Calculated properties

compound & symmetry & functional & V/N [Å³ per atom] & expt. \\
\hline
sodium antimonide (Na₃Sb) & Pmm2 & LDA & 26.9 & Na3Sb (P63/mmc): volume = 29.48 Å³/atom (diffraction) \\